{"compound": "hexagonal WSi2", "system": "(11-20) plane strained biaxially by -1%", "experiment": "WSi2 (I4/mmm): highest zone-centre phonon 450 cm⁻¹ (film, Raman scattering)", "method": "PET-MAD-S 1.6 (machine-learned potential)", "remark": "without LO-TO splitting", "maximum zone-center phonon frequency (no LO-TO splitting) [cm-1]": 446}
{"compound": "Ge7Si", "space_group": "No. 25", "system": "+3% (100) biaxial strain, out-of-plane dimension fixed", "method": "GFN1-xTB (tight binding)", "remark": "without LO-TO splitting", "maximum zone-center phonon frequency (no LO-TO splitting) [cm-1]": 275}
{"compound": "hexagonal NiSb", "method": "PBE", "remark": "without LO-TO splitting", "maximum zone-center phonon frequency (no LO-TO splitting) [cm-1]": 246}
{"compound": "defect chalcopyrite HgIn2Se4", "method": "PBE", "remark": "without LO-TO splitting", "maximum zone-center phonon frequency (no LO-TO splitting) [cm-1]": 201}
{"compound": "CdCuV2O7", "space_group": "No. 5", "method": "SevenNet-l3i5 (machine-learned potential)", "remark": "without LO-TO splitting", "maximum zone-center phonon frequency (no LO-TO splitting) [cm-1]": 827}
{"compound": "TiAl", "space_group": "No. 187", "system": "(0001) plane strained biaxially by +3%", "method": "r2SCAN", "remark": "without LO-TO splitting", "maximum zone-center phonon frequency (no LO-TO splitting) [cm-1]": 356}
{"compound": "AgInSn", "space_group": "No. 216", "method": "PBE+D3(BJ)", "remark": "without LO-TO splitting", "maximum zone-center phonon frequency (no LO-TO splitting) [cm-1]": 132}
{"compound": "Pb2SSe", "space_group": "No. 166", "system": "(0001) plane strained biaxially by +3%", "method": "PBE", "remark": "without LO-TO splitting", "maximum zone-center phonon frequency (no LO-TO splitting) [cm-1]": 174}
{"compound": "HfTiNi2Sn2", "space_group": "No. 31", "system": "(100) plane strained biaxially by +1.5%", "method": "PET-MAD-S 1.6 (machine-learned potential)", "remark": "without LO-TO splitting", "maximum zone-center phonon frequency (no LO-TO splitting) [cm-1]": 249}
{"compound": "LaPdInO4", "space_group": "No. 107", "method": "MACE-MPA-0 (machine-learned potential)", "remark": "without LO-TO splitting", "maximum zone-center phonon frequency (no LO-TO splitting) [cm-1]": 591}
{"compound": "Hf4TiC5", "space_group": "No. 71", "method": "MACE-MPA-0 (machine-learned potential)", "remark": "without LO-TO splitting", "maximum zone-center phonon frequency (no LO-TO splitting) [cm-1]": 662}
{"compound": "B2AsSb", "space_group": "P-4m2", "method": "PBE+D3(BJ)", "remark": "without LO-TO splitting", "maximum zone-center phonon frequency (no LO-TO splitting) [cm-1]": 675}
{"compound": "InBiPBr", "system": "two-dimensional crystal, ε_biax = +4% in plane", "method": "LDA", "remark": "without LO-TO splitting", "maximum zone-center phonon frequency (no LO-TO splitting) [cm-1]": 248}
{"compound": "In3GaN3As", "space_group": "No. 156", "system": "+3% shear deformation between [0001] and [11-20]", "method": "PET-OMAD-S (machine-learned potential)", "remark": "without LO-TO splitting", "maximum zone-center phonon frequency (no LO-TO splitting) [cm-1]": 551}
{"compound": "IrCo3GeSi3", "space_group": "No. 146", "method": "PBEsol", "remark": "without LO-TO splitting", "maximum zone-center phonon frequency (no LO-TO splitting) [cm-1]": 409}
{"compound": "FeSi-type OsSi", "method": "PET-MAD-S 1.6 (machine-learned potential)", "remark": "without LO-TO splitting", "maximum zone-center phonon frequency (no LO-TO splitting) [cm-1]": 466}
{"compound": "AlGa3N4", "space_group": "No. 156", "system": "ε_[11-20] = -0.75%, uniaxial", "method": "GFN1-xTB (tight binding)", "remark": "without LO-TO splitting", "maximum zone-center phonon frequency (no LO-TO splitting) [cm-1]": 523}
{"compound": "Mn3Si", "space_group": "No. 225", "method": "PBEsol", "remark": "doubtful; without LO-TO splitting", "maximum zone-center phonon frequency (no LO-TO splitting) [cm-1]": 367}
{"compound": "GeSb2Se4", "system": "two-dimensional crystal", "method": "PBE", "remark": "without LO-TO splitting", "maximum zone-center phonon frequency (no LO-TO splitting) [cm-1]": 212}
{"compound": "Mo2SSe3", "system": "two-dimensional crystal, ε_biax = +2.25% in plane", "method": "r2SCAN", "remark": "without LO-TO splitting", "maximum zone-center phonon frequency (no LO-TO splitting) [cm-1]": 402}
{"compound": "cubic double perovskite Ba2MgWO6", "system": "ε_[001] = -4.5%, uniaxial", "experiment": "unstrained Ba2MgWO6 (Fm-3m): highest zone-centre phonon 812 cm⁻¹ (powder, Raman)", "method": "MACE-MPA-0 (machine-learned potential)", "remark": "without LO-TO splitting", "maximum zone-center phonon frequency (no LO-TO splitting) [cm-1]": 807}
{"compound": "MgO", "space_group": "No. 216", "system": "constrained to the ZnO lattice", "experiment": "unstrained MgO (rocksalt, Fm-3m): highest zone-centre phonon 396 cm⁻¹ (single crystal, 300 K, infrared spectroscopic ellipsometry)", "method": "PBEsol", "remark": "without LO-TO splitting", "maximum zone-center phonon frequency (no LO-TO splitting) [cm-1]": 507}
{"compound": "Lu2ScTiO6", "space_group": "No. 87", "method": "MACE-MPA-0 (machine-learned potential)", "remark": "without LO-TO splitting", "maximum zone-center phonon frequency (no LO-TO splitting) [cm-1]": 749}
{"compound": "CdZn2S3", "space_group": "No. 156", "system": "+2.4% (0001) biaxial strain, out-of-plane dimension fixed", "method": "PBE", "remark": "without LO-TO splitting", "maximum zone-center phonon frequency (no LO-TO splitting) [cm-1]": 308}
{"compound": "HfGeSi", "space_group": "No. 22", "method": "PET-OMat-S (machine-learned potential)", "remark": "without LO-TO splitting", "maximum zone-center phonon frequency (no LO-TO splitting) [cm-1]": 317}
{"compound": "TaSi4C5", "space_group": "P3m1", "method": "PET-OMat-S (machine-learned potential)", "remark": "without LO-TO splitting", "maximum zone-center phonon frequency (no LO-TO splitting) [cm-1]": 842}
{"compound": "alpha-GeTe", "experiment": "highest zone-centre phonon 122 cm⁻¹ (rhombohedral, A1 mode, Raman)", "method": "PBEsol", "remark": "without LO-TO splitting", "maximum zone-center phonon frequency (no LO-TO splitting) [cm-1]": 119}
{"compound": "La4Si3O12", "space_group": "No. 148", "method": "MACE-MPA-0 (machine-learned potential)", "remark": "without LO-TO splitting", "maximum zone-center phonon frequency (no LO-TO splitting) [cm-1]": 799}
{"compound": "Li2AuGe", "space_group": "No. 216", "method": "PBE+D3(BJ)", "remark": "without LO-TO splitting", "maximum zone-center phonon frequency (no LO-TO splitting) [cm-1]": 393}
{"compound": "YIn2N3", "space_group": "No. 164", "method": "PET-MAD-S 1.6 (machine-learned potential)", "remark": "without LO-TO splitting", "maximum zone-center phonon frequency (no LO-TO splitting) [cm-1]": 573}
{"compound": "AlYO3", "space_group": "No. 156", "system": "under 6 GPa pressure", "method": "revPBE", "remark": "without LO-TO splitting", "maximum zone-center phonon frequency (no LO-TO splitting) [cm-1]": 739}
{"compound": "Cu3Au-type CrPt3", "method": "PBEsol", "remark": "without LO-TO splitting", "maximum zone-center phonon frequency (no LO-TO splitting) [cm-1]": 208}